At the hybrid DFT (HSE06) level, a Te atom occupying a Cu lattice site (site 2 of 2) in enargite-type copper selenophosphate (1 of 12 replaced) shows a calculated largest spacing between adjacent energy levels near the Fermi level of 0.556 eV and a calculated HOMO-LUMO gap of 0.000 eV. Experimentally, undoped Cu3PSe4 (Pmn21) has a band gap of 1.4 eV (powder, 295 K, diffuse reflectance).
At the HSEsol level, a neutral Se vacancy (site 6 of 7) in a sheet of V2Pt3S3Se7 (simulation box of 30 atoms) (remark: doubtful: the moment doesn't fit the electron count, so bands are partly filled on this k-mesh) shows a calculated largest spacing between adjacent energy levels near the Fermi level of 0.446 eV, a calculated HOMO-LUMO gap of 0.000 eV, a net spin magnetization integrated over the cell of 2.666 μ_B and a largest single-site spin moment (m_max) of 1.328 μ_B.
According to HISS, RbMg4Sb3 (space group P4/mmm) has a calculated largest spacing between adjacent energy levels near the Fermi level of 1.518 eV and a calculated HOMO-LUMO gap of 1.518 eV.
According to sX-LDA, a Ni atom occupying a Li lattice site in antifluorite lithium oxide (1 of 32 replaced) (remark: doubtful) has a calculated largest spacing between adjacent energy levels near the Fermi level of 2.516 eV. Experiment gives undoped Li2O (Fm-3m) a band gap of 8.0 eV (single crystal).
At the OFR2 level, a Sn atom occupying an In lattice site (site 5 of 5) in In5Ga2P4As3 (space group Cm) (1 of 10 replaced) shows a calculated largest spacing between adjacent energy levels near the Fermi level of 0.240 eV and a calculated HOMO-LUMO gap of 0.000 eV.
According to hybrid DFT (HSE06), Ge8SSe2Te5 (space group P1) has a calculated largest spacing between adjacent energy levels near the Fermi level of 0.642 eV and a calculated HOMO-LUMO gap of 0.642 eV.
According to hybrid DFT (HSE06), a Zn atom occupying an In lattice site in InAl5P3Sb3 (space group P3m1) (1 of 4 replaced) has a calculated largest spacing between adjacent energy levels near the Fermi level of 0.237 eV and a calculated HOMO-LUMO gap of 0.000 eV.
According to HISS, a Se atom occupying an O lattice site (site 1 of 2) in red lead (Pb3O4) (1 of 16 replaced) has a calculated largest spacing between adjacent energy levels near the Fermi level of 2.544 eV and a calculated HOMO-LUMO gap of 2.544 eV. As measured, Pb3O4 (P42/mbc) has a band gap of 2.1 eV (n-type).
According to hybrid DFT (HSE06), a Zn atom occupying a Ga lattice site (site 6 of 8) in Ga8P7As (space group P3m1) (1 of 24 replaced) has a calculated largest spacing between adjacent energy levels near the Fermi level of 1.710 eV and a calculated HOMO-LUMO gap of 0.000 eV.
At the DD-r2SCANH level, In substituting for Tl in Tl3TaS3Se (space group R3m) (1 in 12) shows a calculated largest spacing between adjacent energy levels near the Fermi level of 3.252 eV and a calculated HOMO-LUMO gap of 3.252 eV.
At the DFT (PBEsol) level, K2Ag2ZrS4 (space group C2) shows a calculated largest spacing between adjacent energy levels near the Fermi level of 1.820 eV and a calculated HOMO-LUMO gap of 1.820 eV.
At the HLE16 level, Ga7P3As4 (space group R3m) shows a calculated largest spacing between adjacent energy levels near the Fermi level of 1.188 eV and a calculated HOMO-LUMO gap of 1.188 eV.